PET-OMat-S (machine-learned potential) predicts that a Cd_{S}^0 center in ordered Cd0.5Zn0.5S (P-4m2) (32-atom supercell, referenced to the pure elements) has a formation energy of 3.9 eV. MACE-MPA-0 (machine-learned potential) gives an Yb_{Tl}^0 center in YbTlSSe (R3m) (28-atom supercell, referenced to the pure elements) (remark: doubtful: it relaxed to a cell whose proportions differ from the given one's by over 8%) a formation energy of -4.1 eV. r2SCAN predicts that a Cd_{Al} center (site 2 of 3) in Mg5Al3 (Amm2) (1 of 24 replaced) (remark: doubtful: it includes the strain energy of another functional's geometry) has a substitution energy of -0.1 eV. HSE03 gives SnO2 (P3121) a theoretical band gap of 3.2 eV. In experiments on SnO2 (P42/mnm), the band gap is 3.7 eV (n-type). PBEsol gives a (11-20) film of HfAl (about 8 Å thick, with Lu for the outermost Al) (remark: doubtful) a density of states within about 0.2 eV of the Fermi level of 1.027 states/eV per atom. PBE gives a neutral Se vacancy (site 3 of 5) in Pb5Sn3Se8 (P2/m) (32-atom cell, from the pure elements) (remark: doubtful: it includes the strain energy of another functional's geometry) a formation energy of 2.0 eV. MS2 gives CoNi2RuSi8 (P4/mmm) a density of states within about 0.4 eV of the Fermi level of 0.265 states/eV per atom. PBE gives ZrTi2TaVN5 (Imm2) a density of 7.898 g/cm³, a mean distance to the nearest neighbour of 2.140 Å, a lattice constant a of 3.075 Å, a lattice constant b of 4.359 Å, a lattice constant c of 15.34 Å and a mean distance from V to its 6 nearest neighbours of 2.145 Å. PBEsol gives the (001) surface of CoPtSi2 (P21) (14.4 Å slab) a work function of 5.0 eV. PBE predicts that the (100) surface of beta-tin-type InSb (8.7 Å slab) has a density of states within about 0.2 eV of the Fermi level of 0.542 states/eV per atom. revPBE+D3(BJ) predicts that a sheet of InTe (R3m) (2 layers) (remark: doubtful) has an electron affinity of 3.9 eV. PBE+D3(BJ) gives a two-dimensional crystal of ordered InSe0.5S0.5 (P-3m1) (1-layer-thick film) a theoretical band gap of 1.7 eV. r2SCAN gives a N_{O} center (2-fold site) in low kalsilite (KAlSiO4) (12.5% N substitution) (remark: doubtful) a largest spin moment on one atom of 0.558 μB. r2SCAN predicts that the (111) surface of antifluorite K2S (17.0 Å slab) has a surface energy of 0.2 J/m2. PBE gives a H_{i}^0 center in GeSi5 (P2/m) (24-atom supercell) a largest shift of a host atom of 0.445 Å. PBEsol predicts that the (10-11) surface of In4Te3 (R-3m) (3.7 Å slab) has a mean distance to the nearest neighbour of 2.922 Å, a distance between the film's outermost nuclei of 3.367 Å and a shortest distance between two atoms of 2.915 Å. PBE predicts that the (100) surface of ordered Hf0.25Zr0.25Ti0.5N (I4/mmm) (4.4 Å slab) has a density of states within about 0.2 eV of the Fermi level of 0.441 states/eV per atom. r2SCAN gives ScAgSn (P31m) a density of states within about 0.4 eV of the Fermi level of 0.255 states/eV per atom. HSE03 gives a two-dimensional crystal of BiBr3 (P-31m) (1-layer-thick film) an ionization energy of 7.7 eV. r2SCAN gives Te substituting for Se in a sheet of GaSe (1 in 18) (remark: doubtful) an electron affinity of 3.6 eV. MACE-MPA-0 (machine-learned potential) predicts that CeTiS2 (R-3m) has an elastic constant C44 of 76.24 GPa, a Poisson's ratio (Hill average) of 0.279, a longitudinal speed of sound in a polycrystal of 4.943 km/s, a transverse speed of sound in a polycrystal of 2.735 km/s and an elastic Debye temperature of 341.9 K. PBE gives ordered In1.25Ga0.75O3 (P1) a density of 6.989 g/cm³, a mean distance to the nearest neighbour of 2.040 Å, a lattice constant a of 5.373 Å, a lattice constant b of 5.486 Å, a lattice constant c of 7.862 Å and a mean distance from In to its 6 nearest neighbours of 2.225 Å. PBE predicts that the (001) surface of Ag (Fm-3m) (6.2 Å film) (remark: doubtful: it includes the strain energy of another functional's geometry) has a surface energy of 0.8 J/m2. Measurements on Ag (Fm-3m) find a mean surface energy of 1.1 J/m². LDA predicts that VN (Fm-3m) has a volume of 8 Å³/atom. In the lab, it shows a volume of 8.82 Å³/atom (293 K, diffraction). PET-OMat-S (machine-learned potential) predicts that the (100) surface of Co2ZrSi2 (I4/mmm) (3.7 Å slab) has a surface energy of 2.3 J/m2. CHGNet 0.3.0 (machine-learned potential) predicts that a sheet of Sb3Ga3Se6TeS2 (remark: doubtful: the cell and its end members may not have kept one structure) has an energy of mixing from SbGaSe2Te and SbGaSe2S as such sheets of -1.493 meV/atom. PBEsol gives the (100) surface of ordered AlP0.4As0.6 (I-4m2) (5.9 Å slab) an ionization energy of 5.4 eV. PET-OMAD-S+D3(BJ) (machine-learned potential) gives In2TeSe (R3m) a bulk modulus of 33 GPa. PBE predicts that the (10-10) surface of V2WC3 (P-62c) (4.3 Å slab) has a work function of 4.2 eV. PBE gives a Mn_{Ir} center in antifluorite Ir2P (1 of 16 replaced) a lattice constant a of 5.586 Å, a mean distance from the doped site to its 4 nearest neighbours of 2.468 Å and a change in volume per atom of -0.235 %. PBE predicts that a V_{Ti}^0 center (site 2 of 2) in ordered Zr0.25Ti0.75O2 (Cmmm) (24-atom supercell, referenced to the pure elements) (remark: doubtful: it includes the strain energy of another functional's geometry) has a formation energy of 14.9 eV. PBE predicts that TiVW2O10 (Pmm2) has a formation energy of -2.2 eV/atom.